Calculated properties

Q: What does DFT-r2SCAN give for TiNb3CN3 in P3m1, #156 (-3.6% uniaxial deformation along [11-20])?
A: The atomic volume is 11 Å^3/atom.

Q: What does DFT-r2SCAN give for SrCu2Se4 in I4_1/a, #88 ((001) in-plane biaxial strain of +2.4%)?
A: The atomic volume is 25 Å^3/atom.

Task: estimate the PET-OMat-S+D3(BJ) (machine-learned potential) result for ordered Sn0.375Ge0.3125Si0.3125 in P3m1, #156 ((0001) in-plane biaxial strain of +1%).
Answer: atomic volume 27 Å^3/atom

Task: estimate the DFT-r2SCAN result for AuGeSb in F-43m, #216.
Answer: atomic volume 23 Å^3/atom

Q: What does DFT-r2SCAN give for Lu2Si2O7 in Fd-3m, #227?
A: The atomic volume is 10 Å^3/atom.
When Lu2Si2O7 (C2/m) is measured, the volume is 12.51 Å³/atom (293 K, diffraction).

Q: What does MACE-MPA-0 (machine-learned potential) give for TaAsTe in P4/nmm, #129?
A: The atomic volume is 24 Å^3/atom.

Task: estimate the vdW-DF-cx result for La2Ag3Au in Pmm2, #25.
Answer: atomic volume 23 Å^3/atom

Task: estimate the MACE-MPA-0 (machine-learned potential) result for BaTiO3 in I4/m.
Answer: atomic volume 16 Å^3/atom
Experiment gives BaTiO3 (R3m) a volume of 12.83 Å³/atom (diffraction).

Task: estimate the DFT (LDA) result for TiMo2S2Se4 in P3m1, #156 (external pressure of 0.5 GPa).
Answer: atomic volume 18 Å^3/atom

Task: estimate the DFT-PBEsol result for Co2Ga2Ge in P-3m1, #164 ((0001) in-plane biaxial strain of +1%).
Answer: atomic volume 14 Å^3/atom

Q: What does MACE-MPA-0 (machine-learned potential) give for La2NiZn3 in Pmm2?
A: The atomic volume is 22 Å^3/atom.

Task: estimate the PET-MAD-S 1.6 (machine-learned potential) result for Ca3Tl4Al2 in C2/m, #12.
Answer: atomic volume 26 Å^3/atom

Task: estimate the PET-MAD-S 1.6 (machine-learned potential) result for cubic Hf3N4 in I-43d (+3% biaxial strain in the (110) plane).
Answer: atomic volume 11 Å^3/atom
In experiments on unstrained Hf3N4 (I-43d), the volume is 10.75 Å³/atom (diffraction).

Q: What does DFT-PBEsol give for Li2MnAlO4 in Pmn2_1, #31?
A: The atomic volume is 10 Å^3/atom.

Task: estimate the DFT-r2SCAN result for Na2Hg2CaBi2 in R-3m, #166 ((0001) in-plane biaxial strain of -2%).
Answer: atomic volume 29 Å^3/atom

Q: What does vdW-DF3-opt1 give for CoAl2 in Fm-3m, #225?
A: The atomic volume is 15 Å^3/atom.

Task: estimate the PET-OMat-S (machine-learned potential) result for Ru2NiCu5 in C2/m (at 10 GPa).
Answer: atomic volume 12 Å^3/atom

Task: estimate the PET-MAD-S 1.6 (machine-learned potential) result for C14H18Br2At2N2 in P-1, #2 (external pressure of 1.5 GPa).
Answer: atomic volume 11 Å^3/atom

Task: estimate the DFT-r2SCAN result for In2Ga3Al2P7 in R3m, #160.
Answer: atomic volume 22 Å^3/atom

Task: estimate the SevenNet-l3i5 (machine-learned potential) result for AgAu4Sn in F-43m, #216.
Answer: atomic volume 20 Å^3/atom

Task: estimate the DFT-PBEsol result for ZnSiSbP in I2_12_12_1, #24.
Answer: atomic volume 23 Å^3/atom

Q: What does DFT-PBEsol give for Ta2MnPd9 in I4/mmm (I4/mmm order with 67% unlike pairs) (remark: not the ground state)?
A: The atomic volume is 15 Å^3/atom.

Q: What does DFT-r2SCAN give for PtCo2GeSi2 in Amm2, #38?
A: The atomic volume is 14 Å^3/atom.

Task: estimate the DFT-HSE06 result for CrAl12 in Im-3.
Answer: atomic volume 16 Å^3/atom

Q: What does PET-OMat-S (machine-learned potential) give for MnAl3 in P42/mnm?
A: The atomic volume is 16 Å^3/atom.

Task: estimate the HSEsol result for Ti3SiB in Cmcm, #63 (external pressure of 6 GPa).
Answer: atomic volume 13 Å^3/atom

Q: What does PBEsol+D3 give for RbBeP in P6_3/mmc, #194?
A: The atomic volume is 22 Å^3/atom.

Task: estimate the DFT-r2SCAN result for SrCu2O3 in Pmmn, #59 (external pressure of 5 GPa).
Answer: atomic volume 13 Å^3/atom

Q: What does DFT-PBEsol give for Ti4Mo3 in I4/mmm?
A: The atomic volume is 16 Å^3/atom.

Task: estimate the DFT-PBEsol result for UCoGa5 in P4/mmm, #123 ((001) in-plane biaxial strain of +1%).
Answer: atomic volume 17 Å^3/atom
As measured, unstrained UCoGa5 (P4/mmm) has a volume of 17.21 Å³/atom (diffraction).

Q: What does EAM (force field) give for Co4PtPd2Ni3 in P4mm, #99 (external pressure of 20 GPa)?
A: The atomic volume is 11 Å^3/atom.

Task: estimate the DFT-r2SCAN result for YGe2 in I4_1/amd, #141 ((001) in-plane biaxial strain of +1%).
Answer: atomic volume 22 Å^3/atom